Within HSE12s, Zr5In3 [Cmmm] is found to have a calculated Eg of 0.00 eV. Within HSE12s, chalcopyrite copper indium sulfide [I-42d] is found to have a calculated Eg of 1.60 eV. As measured, it has a band gap of 1.5 eV (chalcopyrite, 298 K). Ga4BAs3Sb2 [R3m] (lattice fixed to that of Al4BAs3Sb2) was studied in HSE06, where its calculated Eg equals 0.00 eV. ErRh2PtB [P4/mmm] was studied in r2SCAN, where its calculated Eg equals 0.00 eV. Within HSE06+D3, magnesium selenide (MgSe) [P4/nmm] is found to have a calculated Eg of 3.04 eV. Measurements on MgSe (zincblende, F-43m) find a band gap of 4.0 eV. BaAl2H2 [P-3m1] was studied in HSE06, where its calculated Eg equals 0.00 eV. Within HSE12+SOC, AuAg2Sn [P4/mmm] is found to have a calculated Eg of 0.00 eV. Within LDA, B20 PtAl [P2_13] (under +2.25% shear between [110] and [001]) is found to have a calculated Eg of 0.00 eV. Measurements on unstrained PtAl (cubic chiral B20 (FeSi type), P213) find a band gap of 0 eV (metallic, no gap). K2FeGeTe4 [I-42m] (-1% uniaxial strain along [001]) was studied in M06-SX, where its calculated Eg equals 1.05 eV. Zn2Sc3InO8 [R-3m] (on the lattice of Zn2Al3InO8) was studied in HSE06, where its calculated Eg equals 5.03 eV. Ag2CuTaTe4 [P-42m] (at 1.5 GPa) was studied in HSE06, where its calculated Eg equals 1.80 eV. Within r2SCAN, ordered Cd0.2Hg0.4Zn0.4Te [R3m] is found to have a calculated Eg of 0.34 eV.